Computed values

Compound & Space group & System & Theory & Remark & Result & experiment \\
\hline
wurtsalt ZnZrN$_2$ & - & (11-20) surface & r2SCAN meta-GGA & - & surface energy 1.60 J/m² & - \\
Zr$_2$FeZn & #225 & - & DFT (PBEsol) & - & calculated band gap 0.00 eV & - \\
Li3BaHoO4 & Pnma & - & r2SCAN meta-GGA & - & formation energy -2.71 eV per atom & - \\
VWSn2 & Pmma & - & r2SCAN meta-GGA & the magnetic order is undecided & largest atomic moment 1.52 μB; magnetisation 0.00 T; size of the spin polarisation at Fermi level 0.00 % & - \\
V$_4$SiO$_{10}$ & #84 & - & r2SCAN+U & - & volume 9.4 Å³ per atom & - \\
Cr$_2$ZnGe & #225 & - & r2SCAN meta-GGA & - & magnetic moment 0.00 μB per atom & - \\
BaMoO$_3$ & #123 & - & r2SCAN+U & - & volume 13.6 Å³ per atom & - \\
Zn$_4$SiN$_4$ & #7 & - & r2SCAN meta-GGA & - & volume 11.5 Å³ per atom & - \\
aluminum arsenate (AlAsO$_4$) & #82 & - & derived from diffusion Monte Carlo on cohesion (with LDA's fixed nodes) and from the RPA on formation and cohesion (on r2SCAN's orbitals) & - & shortfall of the RPA's cohesive energy 0.28 eV per atom & - \\
Mn$_{22}$GaB$_6$ & #225 & (110) surface & r2SCAN meta-GGA & - & surface energy 2.17 J/m² & - \\
rhombohedral graphite (carbon) & - & spin-restricted & r2SCAN+rVV10 & - & volume 8.7 Å³ per atom & C (R-3m): volume = 8.74 Å³/atom (diffraction) \\
LuMnCoSi$_2$ & #129 & (103) surface & DFT (PBEsol) & - & surface energy 2.06 J/m² & - \\